trigonal MoSn3Se2Te6 (space group P3m1); r2SCAN+rVV10; average volume per atom: 28.3 Å3/atom
tetragonal magnesium nickel oxide Mg7NiO8 (space group P4/mmm); SevenNet-l3i5 (machine-learned potential); elastic constant C44: 111.2 GPa; Poisson's ratio νH in the Hill approximation: 0.239; polycrystalline longitudinal elastic wave velocity vl: 8.601 km/s; S-wave velocity of the polycrystalline material: 5.037 km/s; elastic Debye temperature θD: 782.6 K
trigonal lead manganese chloride PbMn2Cl6 (space group P-31m), under uniaxial strain of -2% in the [0001] direction; HSE06 (remark: doubtful: the k-points may have missed a band edge, or a crossing of bands); calculated electronic band gap: 4.27 eV
hexagonal MgS (magnesium monosulfide) (space group P63mc), P63mc symmetry prior to optimization; HSE06; calculated electronic band gap: 4.54 eV
WNb2S6 (space group P-6m2), at 1 GPa; r2SCAN+D3(BJ); average volume per atom: 18.9 Å3/atom
orthorhombic ordered Cd0.6Zn0.4Se (space group Imm2); Stillinger-Weber (force field); average volume per atom: 25.6 Å3/atom
CrMg6 (space group Fm-3m); revTPSS (remark: not the ground state); D(E) averaged from about 0.2 eV below to about 0.2 eV above EF: 0.481 states/eV per atom; largest atomic spin magnetic moment: 3.647 μ_B
tetragonal lanthanum iron iridium germanide La2FeIr4Ge3 (space group P-4m2); PBEsol (remark: not the ground state); bulk modulus: 166 GPa
rhombohedral NiO (nickelous oxide) (space group R-3m); RS-DDH (remark: doubtful: the step to a band edge, which was taken from another method's bands, may not hold here); calculated electronic band gap: 2.85 eV [measured: band gap = 3.5 eV (4 K, optical reflectivity)]
A15 trimolybdenum silicide (space group Pm-3n), ε_biax = +3% in the (001) plane, all other strains zero; PBEsol; strain energy Es: 47.18 meV atom⁻¹; mean in-plane normal stress in the tension-positive convention: 16.50 GPa
Ag2CdGeS3Se (space group Cm); SCAN+rVV10; direction-averaged hole mass mh (harmonic mean): 0.316 m0
tetragonal intermetallic La2Au3Sn6 (space group I4mm); PET-OMat-S (machine-learned potential); average volume per atom: 26.4 Å3/atom
trigonal lithium hafnium chloride LiHf2Cl6 (space group P-31m), pressurized to 0.5 GPa; BLYP; D(E) averaged from about 0.2 eV below to about 0.2 eV above EF: 0.899 states/eV per atom
orthorhombic lanthanum cobalt silicide LaCoSi2 (space group Cmcm); PBEsol; D(E) averaged from about 0.2 eV below to about 0.2 eV above EF: 0.583 states/eV per atom; spin polarization around the Fermi energy: 21.51 %; largest atomic spin magnetic moment: 0.426 μ_B
trigonal intermetallic Ni5AuIn9 (space group P31m); HSE06; formation energy per atom: -0.24 eV/atom
orthorhombic magnesium lead zinc telluride MgPb2Zn3Te6 (space group Pmm2); PBEsol; formation energy per atom: -0.32 eV/atom